First-principles data

At the DFT (PBEsol) level, FeCo2PdN (P4/mmm) (remark: without LO-TO splitting) shows a maximum zone-center phonon frequency (no LO-TO splitting) of 618 cm⁻¹.
At the hybrid DFT (HSE06) level, NbVBr6 (I4/mmm) shows a mean atomic volume of 35.3 Å3/atom.
According to WC, tetragonal Al6As5Sb (No. 115) (remark: doubtful: it includes the strain energy of another functional's geometry) has a formation energy per atom of -0.39 eV atom⁻¹.
According to DFT (PBEsol), rhombohedral AlKSbH (No. 160) (+2% (0001) biaxial strain) has a lowest optical-branch frequency at the BZ center (negative for an imaginary mode) of 80.37 cm⁻¹, an average high-frequency dielectric constant of 7.225, a long-wavelength refractive index n_∞ averaged over polarisation directions of 2.688 and a birefringence Δn (n_e − n_o) of -0.764.
At the BEEF-vdW level, γ-GaSe (uniaxial strain ∥ [11-20]: +1.6%, transverse dimensions constant) shows a ΔE vs. the undeformed cell of 1.505 meV/atom and a uniaxial tensile stress (negative in compression) of 1.225 GPa.
According to MACE-MPA-0+D3(BJ) (machine-learned potential), trigonal Sn2ZrS4Se2 (No. 156) (uniaxial strain ∥ [11-20]: +1.5%) has a lowest optical-branch frequency at the BZ center (negative for an imaginary mode) of 22.07 cm⁻¹.
According to hybrid DFT (HSE06), baddeleyite-type TiO2 (No. 14) (-1.5% (001) biaxial strain) (remark: without LO-TO splitting) has a maximum zone-center phonon frequency (no LO-TO splitting) of 838 cm⁻¹. In experiments on unstrained TiO2 (rutile, P42/mnm), the highest zone-centre phonon is 826 cm⁻¹ (Raman-active B2g mode).
According to DFT (r2SCAN), orthorhombic ZnBeTe2 (No. 31) has an effective mass of electrons of 0.39 mₑ.
At the PET-OMat-S (machine-learned potential) level, cubic BiZnCu (No. 216) (in the CuSnBi lattice) shows a lowest optical-branch frequency at the BZ center (negative for an imaginary mode) of 29.55 cm⁻¹.
According to DFT (r2SCAN), monoclinic AlIn2P2Sb (No. 8) has an effective mass of electrons of 0.10 mₑ.
According to DFT (PBEsol), monoclinic PbZrSr2O6 (No. 14) has an average high-frequency dielectric constant of 5.106 and a long-wavelength refractive index n_∞ averaged over polarisation directions of 2.260.
At the r2SCAN+D3(BJ) level, cubic MgPtV6 (No. 200) shows a mean atomic volume of 13.7 Å3/atom.
At the PET-OMat-S+D3(BJ) (machine-learned potential) level, hexagonal AlBa3N3 (No. 176) shows a formation energy per atom of -0.80 eV atom⁻¹.
According to SCAN+rVV10, cubic Al2RuTi (No. 216) has a mean atomic volume of 14.2 Å3/atom.
At the DFT (r2SCAN) level, tetragonal Al2AgTi (No. 99) shows a density of states N(E) averaged over approximately E_F ± 0.2 eV of 0.487 states/eV per atom, a mean carrier speed at the Fermi energy of 4.187 10⁵ m/s, a polycrystalline shear modulus in the Voigt-Reuss-Hill approximation of 38.52 GPa, a Hill-averaged Young's modulus of 103.4 GPa, a c11 of 164.2 GPa and a c12 of 73.45 GPa.
According to DFT (LDA), tetragonal GeSi2 (No. 141) (+0.8% (001) biaxial strain) has a mean atomic volume of 20.7 Å3/atom.
According to DFT (PBEsol), orthorhombic ordered Mg0.4Zn0.6O (No. 44) has a calculated minimum direct band gap of 1.366 eV. Experiment gives Mg0.4Zn0.6O (alloy, wurtzite, P63mc) an optical gap of 4.35 eV (film, 298 K, approximate, excitonic absorption edge, barrier layers, optical transmittance).
At the DFT (PBEsol) level, hexagonal W3Ti2N5 (No. 187) shows a mean atomic volume of 9.8 Å3/atom.
According to DFT (r2SCAN), tetragonal MgB2GeN4 (No. 121) (uniaxial strain ∥ [100]: +2.4%) has an ε(0) of 12.0.
According to DFT (LDA), cubic AlIrMnTa (No. 216) has a formation energy per atom of -0.60 eV atom⁻¹.
According to optB88-vdW, tetragonal PbBaCl4 (No. 123) has an elastic-constant Debye temperature T_D of 166.8 K.
At the MACE-MPA-0 (machine-learned potential) level, orthorhombic PbV5 (No. 65) (remark: without LO-TO splitting) shows a maximum zone-center phonon frequency (no LO-TO splitting) of 242 cm⁻¹.
According to hybrid DFT (HSE06), tetragonal VTiGe (No. 139) has a density of states N(E) averaged over approximately E_F ± 0.2 eV of 0.427 states/eV per atom.
According to r2SCANh, rhombohedral ordered PbS0.5Se0.5 (No. 166) has a calculated energy gap of 1.03 eV. In the lab, PbS0.5Se0.5 (alloy, Fm-3m) shows a band gap of 0.33 eV (300 K).
According to PET-MAD-S 1.6 (machine-learned potential), monoclinic ordered Sn0.5Ge0.5S2 (No. 7) has a formation energy per atom of -0.42 eV atom⁻¹.
At the HSE06+D3 level, monoclinic GaSeCl (No. 11) shows a calculated energy gap of 3.25 eV.
At the DFT (PBEsol) level, tetragonal GaSrSi (No. 109) shows a mean atomic volume of 22.9 Å3/atom.
At the DFT (r2SCAN) level, monoclinic Zn2P (No. 12) shows a density of states N(E) averaged over approximately E_F ± 0.4 eV of 0.286 states/eV per atom and a highest zone-center phonon frequency of the computed cell of 459.3 cm⁻¹.
At the rev-vdW-DF2 level, Ca6SnSe2S6 (Fm-3m) shows a mean atomic volume of 24.9 Å3/atom.
According to DFT (PBEsol), orthorhombic PbZnAg2S2Te2 (No. 42) (remark: without LO-TO splitting) has a maximum zone-center phonon frequency (no LO-TO splitting) of 340 cm⁻¹.
At the DFT (LDA) level, Co2Si (Fm-3m) (+1% biaxial strain in the (001) plane) shows a mean atomic volume of 11.6 Å3/atom. Experimentally, unstrained Co2Si (Pnma) has a volume of 10.89 Å³/atom (diffraction).
According to hybrid DFT (HSE06), trigonal AlMgTlCl6 (No. 149) has an incompressibility of 21 GPa.